{"formula": "Ag1 Cu1", "sg": "P4/nmm, #129", "case": "substitutional Cd on the Cu site (Cd_{Cu}), 25% Cd", "xc": "r2SCAN meta-GGA", "lattice constant a [Å]": 2.845, "lattice constant c [Å]": 7.671, "mean distance from the doped site to its 12 nearest neighbours [Å]": 2.785, "change in volume per atom [%]": 7.750}
{"formula": "Hf1 N4 Ti2 Zr1", "sg": "P2/m, #10", "xc": "DFT (PBE)", "lattice constant a [Å]": 5.383, "lattice constant b [Å]": 3.136, "lattice constant c [Å]": 5.431}
{"formula": "Pb2SSe", "sg": "R-3m", "xc": "DFT (PBE)", "lattice constant a [Å]": 4.319, "lattice constant c [Å]": 21.16}
{"formula": "Ge2As2Te5", "sg": "P-3m1", "xc": "rev-vdW-DF2", "lattice constant a [Å]": 4.149, "lattice constant c [Å]": 16.68, "measured": "a = 4.084, c = 17.01 Å (trigonal)"}
{"formula": "Au3 Cu1", "sg": "Cmmm, #65", "case": "substitutional Pt on the Cu site (Pt_{Cu}), 25% Pt", "xc": "DFT (PBEsol)", "lattice constant a [Å]": 5.742, "lattice constant b [Å]": 11.38, "lattice constant c [Å]": 3.958, "mean distance from the doped site to its 12 nearest neighbours [Å]": 2.845, "change in volume per atom [%]": 1.176}
{"formula": "NiAs-type magnesium telluride", "sg": "P6_3/mmc, #194", "xc": "r2SCAN meta-GGA", "lattice constant a [Å]": 4.208, "lattice constant c [Å]": 6.865}
{"formula": "zincblende cadmium(II) sulfide", "sg": "F-43m, #216", "case": "substitutional In on the Cd site (In_{Cd}), 1 in 16", "xc": "DFT (PBEsol)", "lattice constant a [Å]": 5.854, "mean distance from the doped site to its 4 nearest neighbours [Å]": 2.516, "change in volume per atom [%]": 1.111}
{"formula": "tungsten sulfide selenide", "sg": "P-1, #2", "case": "substitutional P on the Se site (P_{Se}) (site 1 of 2), 1 in 8", "xc": "PBE+D3(BJ)", "lattice constant a [Å]": 3.219, "lattice constant b [Å]": 5.566, "lattice constant c [Å]": 12.69, "mean distance from the doped site to its 3 nearest neighbours [Å]": 2.420, "change in volume per atom [%]": -1.724}
{"formula": "ordered Hf0.5Zr0.5Si", "sg": "Pmc2_1, #26", "xc": "DFT (PBE)", "lattice constant a [Å]": 3.797, "lattice constant b [Å]": 5.286, "lattice constant c [Å]": 6.962, "density [g/cm³]": 7.745, "mean distance to the nearest neighbour [Å]": 2.601, "shortest distance between two atoms [Å]": 2.474}
{"formula": "HfSnS2Se2", "sg": "Pm", "xc": "PBE+D3(BJ)", "lattice constant a [Å]": 5.985, "lattice constant b [Å]": 3.667, "lattice constant c [Å]": 6.542, "density [g/cm³]": 6.006, "mean distance to the nearest neighbour [Å]": 2.579, "β of the conventional cell [°]": 90.89}
{"formula": "K6 Mn1 Se4", "sg": "P6_3mc, #186", "xc": "DFT (PBEsol)", "lattice constant a [Å]": 10.14, "lattice constant c [Å]": 7.870, "measured": "a = 10.263, c = 7.885 Å (diffraction)"}
{"formula": "Mg1 O4 Sn1 Zn1", "sg": "Imma, #74", "case": "substitutional Al on the Sn site (Al_{Sn}), 1 in 4", "xc": "DFT (PBEsol)", "lattice constant a [Å]": 5.957, "lattice constant b [Å]": 6.113, "lattice constant c [Å]": 8.714, "mean distance from the doped site to its 6 nearest neighbours [Å]": 1.956, "change in volume per atom [%]": -3.427}
{"formula": "wurtzite gallium(III) phosphide", "sg": "P6_3mc, #186", "xc": "DFT (PBEsol)", "lattice constant a [Å]": 3.831, "lattice constant c [Å]": 6.314, "density [g/cm³]": 4.167, "mean distance to the nearest neighbour [Å]": 2.351, "shortest distance between two atoms [Å]": 2.351, "measured": "GaP (F-43m): density 4.14 g/cm³; GaP (P63mc): a = 3.842, c = 6.335 Å (nanostructure, synchrotron X-ray diffraction)"}
{"formula": "F2 H1 In1", "sg": "P4/mmm, #123", "xc": "DFT (PBE)", "lattice constant a [Å]": 4.254, "lattice constant c [Å]": 3.709}
{"formula": "C3 Pb1 Si3 Sn1", "case": "isolated sheet", "xc": "DFT (PBEsol)", "lattice constant a [Å]": 3.124, "height between the outermost atoms [Å]": 10.62}
{"formula": "Cd2 Mg1 O6 Zn3", "sg": "C222, #21", "xc": "DFT (PBE)", "lattice constant a [Å]": 4.792, "lattice constant b [Å]": 14.32, "lattice constant c [Å]": 4.790}
{"formula": "palladium diselenide", "sg": "Pa-3, #205", "case": "substitutional Cu on the Pd site (Cu_{Pd}), 1 in 8", "xc": "DFT (PBEsol)", "lattice constant a [Å]": 6.140, "mean distance from the doped site to its 6 nearest neighbours [Å]": 2.549, "change in volume per atom [%]": -0.627}
{"formula": "ordered InAs0.8Sb0.2", "sg": "R3m, #160", "xc": "DFT (PBEsol)", "lattice constant a [Å]": 4.367, "lattice constant c [Å]": 53.56}
{"formula": "ordered In0.5Al0.5Sb", "sg": "R3m, #160", "case": "substitutional Ge on the Sb site (Ge_{Sb}) (next to 3 Al and 1 In), 1 in 14", "xc": "r2SCAN meta-GGA", "lattice constant a [Å]": 4.462, "lattice constant c [Å]": 22.04, "mean distance from the doped site to its 4 nearest neighbours [Å]": 2.537, "change in volume per atom [%]": -1.770}
{"formula": "Al3 As2 Sb1", "sg": "Imm2, #44", "case": "substitutional Si on the Sb site (Si_{Sb}), 1 in 5", "xc": "DFT (PBEsol)", "lattice constant a [Å]": 4.043, "lattice constant b [Å]": 12.37, "lattice constant c [Å]": 5.869, "mean distance from the doped site to its 4 nearest neighbours [Å]": 2.452, "change in volume per atom [%]": -1.641}
{"formula": "ordered Mg0.2Zn0.8S", "sg": "R3m, #160", "case": "substitutional P on the S site (P_{S}) (site 2 of 5), 6.67% P", "xc": "r2SCAN meta-GGA", "lattice constant a [Å]": 3.856, "lattice constant c [Å]": 47.62, "mean distance from the doped site to its 4 nearest neighbours [Å]": 2.445, "change in volume per atom [%]": 0.603}
{"formula": "Al2CO", "sg": "P-6m2", "xc": "DFT (PBEsol)", "lattice constant a [Å]": 3.454, "lattice constant c [Å]": 4.071, "density [g/cm³]": 3.237, "mean distance to the nearest neighbour [Å]": 1.994, "shortest distance between two atoms [Å]": 1.994, "measured": "Al2CO (wurtzite type, P63mc): density 3.09 g/cm³ (X-ray density, x-ray diffraction)"}
{"formula": "aluminium antimonide", "sg": "P3m1, #156", "case": "substitutional Ge on the Al site (Ge_{Al}), 1 in 18", "xc": "DFT (PBE)", "lattice constant a [Å]": 4.405, "lattice constant c [Å]": 7.230, "mean distance from the doped site to its 4 nearest neighbours [Å]": 2.759, "change in volume per atom [%]": 0.450}
{"formula": "C4 Hf1 Mg1 Os2", "sg": "P4mm, #99", "xc": "DFT (PBE)", "lattice constant a [Å]": 3.649, "lattice constant c [Å]": 7.326}